DFT results

hexagonal tungsten monocarbide in P-6m2 was studied in LDA, where its density of states within about 0.4 eV of the Fermi energy equals 0.155 states/eV per atom.
Within PET-OMAD-S (machine-learned potential), CaCu5-type LaCu5 is found to have a bulk modulus K of 99 GPa.
VSe in P63/mmc (on the lattice of NiSe) was studied in PBE, where its magnetization M equals 0.8 Bohr magnetons per atom.
Within PBE, NiAs-type IrSn in P63/mmc (+1.6% biaxial strain in the (0001) plane) is found to have an average volume per atom of 20 Å^3/atom. Experimentally, unstrained IrSn (P63/mmc) has a volume of 19.05 Å³/atom (diffraction).
Within PBEsol, SrZn5 in P6/mmm (on the lattice of LaZn5) is found to have a theoretical energy band gap of 0.0 eV.
Within PET-OMAD-S (machine-learned potential), hcp Ru in P63/mmc (at 3 GPa) is found to have a bulk modulus K of 338 GPa. Measurements on Ru (hcp, P63/mmc) at ambient pressure find a bulk modulus of 320.8 GPa.
Within SCAN, rhombohedral germanium(II) telluride is found to have an average volume per atom of 26 Å^3/atom. In experiments on GeTe (Fm-3m), the volume is 27.16 Å³/atom (diffraction).
stishovite (silicon(IV) oxide) in P42/mnm was studied in HSE06@PBE, where its theoretical direct band gap equals 7.534 eV. In experiments on it, the optical gap is 8.75 eV (single crystal, 290 K, optical absorption threshold).